C4K2N4Zn [Fd-3m] | r2SCAN0 | calculated minimum vertical gap between the valence and conduction bands: 9.01 eV
defect chalcopyrite ZnGa2S4 [I-4] | optB86b-vdW | unit cell dimension a: 5.293 angstrom | unit-cell parameter c: 10.401 angstrom; vs lab value: a = 5.274, c = 10.44 Å (defect chalcopyrite, 298 K, structure assignment uncertain)
Ag3O4V [C2/c] | DFT-r2SCAN | calculated energy gap: 1.13 eV
pyrite-type MnS2 | DFT-r2SCAN | volume per atom: 18.5 Å^3/atom; vs lab value: volume 18.76 Å³/atom (diffraction)
RbOs2O6 [Fd-3m] | BLYP | E_f: -1.35 eV/atom
rock-salt NU | rev-vdW-DF2 | net magnetic moment μ: 0.63 Bohr magnetons per atom
GeIn2Li2Se6 [Cc] | DFT-HSE06 | calculated minimum vertical gap between the valence and conduction bands: 2.20 eV; vs lab value: band gap 2.3 eV
diopside (CaMgO6Si2) | r2SCAN, Reuss's bound at 300 K | B0: 105 GPa; vs lab value: bulk modulus 108 GPa (diopside)
cubic Laves phase GdPt2 | DFT-PBE | volume per atom: 19.2 Å^3/atom; vs lab value: volume 18.54 Å³/atom (diffraction)
PdCrO2 [R-3m] | r2SCAN, Reuss's bound, as under hydrostatic pressure | B0: 177 GPa
Cu2RbS4V [Ama2] | optB86b-vdW | volume per atom: 22.3 Å^3/atom; vs lab value: volume 22.71 Å³/atom (293 K, diffraction)
AlO3Y perovskite | DFT-HSE06 | calculated minimum vertical gap between the valence and conduction bands: 7.45 eV
B6Ce [Pm-3m] | PBE+D3 | unit cell dimension a: 4.084 angstrom; vs lab value: a = 4.141 Å (cubic hexaboride)
Cs2W3O9(TeO3) [P63] | PBE+D3 (remark: of the electrons alone, at long wavelengths) | refraction index: 2.10 | refractive index anisotropy (Δn): 0.167
cubic ClNaO3 | DFT-r2SCAN | B0: 31 GPa; vs lab value: bulk modulus 25.6 GPa (298 K, adiabatic)
BCo2 [I4/mcm] | MS2 | net magnetic moment μ: 0.84 Bohr magnetons per atom; vs lab value: saturation moment per atom 0.507 μB (printed per 3d atom)
C15 Co2Zr [Fd-3m] | HSE06+D3 | volume per atom: 14.4 Å^3/atom; vs lab value: volume 13.89 Å³/atom (diffraction)
BFe2O12P3 [P6_3/m] | optB86b-vdW | volume per atom: 11.5 Å^3/atom; vs lab value: volume 11.52 Å³/atom (293 K, diffraction)
CsCl-type BrTl [Pm-3m], lattice parameters and atomic positions from r2SCAN+rVV10 | evGW0 | calculated energy gap: 3.41 eV; vs lab value: band gap 2.68 eV (cubic, 298 K)
YAG (Al5O12Y3) [Ia-3d] | DFT-PBE (remark: without LO-TO splitting) | highest-frequency Γ mode without LO–TO splitting: 830 cm^-1; vs lab value: highest zone-centre phonon 857 cm⁻¹ (garnet, powder, 300 K, Raman spectroscopy)
KNb3O8 [Cmcm] | BEEF-vdW (remark: without LO-TO splitting) | highest-frequency Γ mode without LO–TO splitting: 954 cm^-1
Ge2MnNa2Se6 [I4/mcm] | r2SCAN+D3 (remark: D3 may have made this false) | spin contribution to the Mn magnetic moment: 4.29 μB
CeClO4W [Pc] | BLYP | calculated energy gap: 0.11 eV
D-type Er2S3, single point on the r2SCAN geometry | G0W0 from r2SCAN (remark: 4f levels left out) | calculated energy gap: 2.91 eV; vs lab value: band gap 2.58 eV (monoclinic, single crystal)
Te3Tl2 [Cc] | BLYP (remark: it relaxed far from the starting structure) | unit cell dimension a: 13.080 angstrom | cell parameter along the b axis: 7.379 angstrom | unit-cell parameter c: 11.264 angstrom | lattice angle β: 123.35 degrees
naquite (FeSi) | revTPSS | C33: 451 GPa | C44: 176 GPa | C66: 176 GPa; vs lab value: C44 125.2 GPa (single crystal, 300 K)
Ba4Ga4SnSe12 [P-421c], on the r2SCAN+rVV10 structure | mTASK | calculated minimum vertical gap between the valence and conduction bands: 2.60 eV; vs lab value: band gap 2.16 eV (tetragonal)
D022 Al3Ta [I4/mmm] | LAK | E_f: -0.37 eV/atom; vs lab value: formation enthalpy -95.3 kJ/mol (298 K, Knudsen effusion mass spectrometry)
EuK2Se5Si [P2_1/c] | PBE0 | unit cell dimension a: 11.747 angstrom | cell parameter along the b axis: 10.003 angstrom | unit-cell parameter c: 9.014 angstrom | lattice angle β: 91.53 degrees
Al3Pd2Sm [P6/mmm] | DFT-PBE | longitudinal wave velocity vl: 5.31 km/s | transverse acoustic velocity: 2.97 km/s | Debye temperature (ΘD): 374 K
rutile F2Mn [P4_2/mnm] | r2SCAN+rVV10 (remark: in its own antiferromagnetic order) | net magnetic moment μ: 0.00 Bohr magnetons per atom
SrSn2Se4 [Fdd2] | AM05 (remark: it relaxed far from the starting structure) | E_f: -0.82 eV/atom